Simulation summary

| Formula | Space group | Theory | Volume [Å³ per atom] | measured |
|---|---|---|---|---|
| cubic silver orthophosphate | - | rev-vdW-DF2 | 13.8 | volume = 13.68 Å³/atom (diffraction) |
| rock-salt BaTe | Fm-3m | GGA-PBE | 44.1 | volume = 42.62 Å³/atom (diffraction) |
| Pb4(BO3)2(SO4) | P21/c | GGA-PBE | 15.6 | volume = 14.55 Å³/atom (294 K, diffraction) |
| wurtzite-derived zinc silicon nitride | - | r2SCANh | 10.2 | - |
| NaB15 | Imma | r2SCANh | 7.9 | volume = 7.92 Å³/atom (diffraction) |
| NaCl-type barium sulfide | - | AM05 | 32.2 | volume = 32.58 Å³/atom (diffraction) |
| vacancy-ordered double perovskite rubidium hexabromotellurate | - | r2SCAN0 | 35.4 | - |
| CsYZnSe3 | Cmcm | GGA-PBE | 31.2 | volume = 29.82 Å³/atom (153 K, diffraction) |